Simulation summary

[r2SCAN] Ra2NiCoO6 [R-3m]: V/N = 13.3 Å³/atom
[r2SCAN+rVV10] CsKH2 [P6_3/mmc]: V/N = 26.0 Å³/atom
[PBE] PbSnS2 [P4/mmm]: V/N = 26.1 Å³/atom
[r2SCAN+U+rVV10] WI2Br2 [Cmmm]: V/N = 33.2 Å³/atom
[r2SCAN+D4] HgF (mercurous fluoride) [I4/mmm]: V/N = 18.2 Å³/atom; vs experiment: volume = 18.25 Å³/atom (diffraction)
[r2SCAN] La2Cu2O5 [I4_1/amd]: V/N = 15.3 Å³/atom; vs experiment: La2Cu2O5 (Pbam): volume = 12.53 Å³/atom (diffraction)
[r2SCAN+U] Bi2MnFeO6 [C2/m]: V/N = 14.4 Å³/atom
[HSE06] Cd2OS [I-42d]: V/N = 20.3 Å³/atom